Computed values

* Mn$_2$Pt$_5$Co in P3m1, No. 156, (0001) biaxial strain, ε = +1.5%: MACE-MPA-0 (machine-learned potential) volume 15.0 Å³/atom
* MoP in I41md: r²SCAN volume 14.5 Å³/atom [experimental value: MoP (P-6m2): volume = 14.35 Å³/atom (diffraction)]
* Ruddlesden–Popper Sr$_3$V$_2$O$_7$ in I4/mmm, No. 139, at 1.5 GPa: GGA-PBEsol (remark: doubtful) volume 12.0 Å³/atom
* cubic Cu$_3$N: r²SCAN volume 13.6 Å³/atom [experimental value: volume = 13.87 Å³/atom (diffraction)]
* SrCaCu$_4$O$_4$ in I$\bar{4}$m2, No. 119: GGA-PBEsol volume 13.6 Å³/atom
* Ni6Ga2Zn in C2/m: PET-OMat-S (machine-learned potential) volume 11.8 Å³/atom
* SnVF$_5$ in Immm, No. 71, magnetic moments reversed on every other (001) plane: GGA-PBEsol volume 16.0 Å³/atom
* CaV$_3$O$_8$ in P2$_1$/m, No. 11: SevenNet-0 (machine-learned potential) volume 13.1 Å³/atom
* BaYbCu$_2$Se$_2$F$_2$ in P4mm, No. 99: GGA-PBEsol volume 17.3 Å³/atom
* AgCu$_3$Ga$_3$ in I4mm, No. 107: MACE-MPA-0 (machine-learned potential) volume 14.8 Å³/atom
* ZrSc$_2$Pt$_3$In$_3$ in Amm2, No. 38: PET-OMAD-S (machine-learned potential) volume 19.0 Å³/atom
* C$_4$H$_5$N$_3$O$_2$ in P1, No. 1, at 2 GPa: PBEsol+D3(BJ) volume 8.2 Å³/atom [experimental value: C4H5N3O2 (P1) at ambient pressure: volume = 9.69 Å³/atom (105 K, diffraction)]
* Ti5MoCo4 in P4/mmm: MACE-MPA-0 (machine-learned potential) volume 13.7 Å³/atom
* Hf$_2$CrMn in Fm$\bar{3}$m, No. 225: r²SCAN volume 16.7 Å³/atom
* KSnAs in P63mc, -1% biaxial strain in the (10-10) plane: PET-MAD-S 1.6 (machine-learned potential) volume 31.0 Å³/atom [experimental value: unstrained KSnAs (P63mc): volume = 31.21 Å³/atom (diffraction)]
* Cu$_2$WCl$_6$ in R3, No. 146: rev-vdW-DF2 volume 21.7 Å³/atom
* BeCd$_6$S$_7$ in R3m, No. 160: GGA-PBEsol volume 23.3 Å³/atom
* RbInTe in Cmcm, No. 63: PET-OMat-S (machine-learned potential) volume 41.1 Å³/atom
* Ga$_2$SSe$_2$ in I4$_1$md, No. 109, at 2 GPa: r²SCAN volume 25.9 Å³/atom
* MgGeO$_3$ in R32, No. 155: SevenNet-l3i5 (machine-learned potential) volume 10.0 Å³/atom [experimental value: MgGeO3 (C2/c): volume = 10.88 Å³/atom (293 K, diffraction)]
* Sc2Sb2Se3Te3 in Imm2: r²SCAN volume 28.3 Å³/atom
* AuSbTe$_2$ in Cmmm, No. 65: vdW-DF3-opt1 volume 26.8 Å³/atom
* Se in C222$_1$, No. 20: LDA (remark: doubtful: it relaxed to a cell whose proportions differ from the given one's by over 8%) volume 24.6 Å³/atom [experimental value: Se (P21/c): volume = 28.47 Å³/atom (173 K, diffraction)]
* Nb$_3$B$_2$ in P4/mbm, No. 127: r²SCAN volume 12.7 Å³/atom
* Zr$_2$TiMoSi$_4$ in Pm, No. 6: MACE-MPA-0 (machine-learned potential) volume 16.1 Å³/atom
* beta-W, uniaxially strained by -1% along [110]: PET-OMat-S (machine-learned potential) volume 16.4 Å³/atom [experimental value: unstrained W (Pm-3n): volume = 16.42 Å³/atom (diffraction)]
* TaRh in R$\bar{3}$m, No. 166: r²SCAN volume 15.8 Å³/atom
* CoCuIn in I4mm, No. 107, at 8 GPa: HSE volume 13.2 Å³/atom
* C18H12AgS12 in P-1: HSE06+D3(BJ) volume 12.5 Å³/atom
* CdZn$_7$Se$_8$ in P3m1, No. 156: HSE volume 23.8 Å³/atom
* NbRu$_5$NiAl$_5$ in I$\bar{4}$m2, No. 119: HSE volume 13.4 Å³/atom
* MnNiAl2 in P4/mmm: HSE volume 13.4 Å³/atom